Computed values

compound & symmetry & system & method & result & measured \\
\hline
intermetallic PdAgSn2 & P-3m1 & in the PdNiSn2 lattice & LDA & N(E) within ~0.2 eV of EF 0.296 states/eV per atom; avg. Fermi velocity vF 11.13 10⁵ m/s & - \\
rock-salt CaS & - & ε_biax = +1.5% in the (001) plane & GGA-PBEsol & ρ 2.617 g/cm^3; average nearest-neighbour interatomic distance 2.802 Å; d_min(S–first shell) 2.802 Å; longest S–X distance (X = first-shell neighbor) 2.858 Å; strain perpendicular to the (001) plane -0.490 % & unstrained CaS (oldhamite, Fm-3m): density = 2.602 g/cm³ (X-ray) \\
L12 HfIr3 & - & +2.4% (001) biaxial strain, out-of-plane dimension fixed & PET-OMAD-S (machine-learned potential) & lowest Γ-point phonon frequency excluding acoustic modes (imaginary reported as negative) 114.1 cm^-1 & - \\
alpha-Ti & P63/mmc & - & AM05 & cell volume per atom 16.9 Å³ per atom & volume = 17.66 Å³/atom (diffraction) \\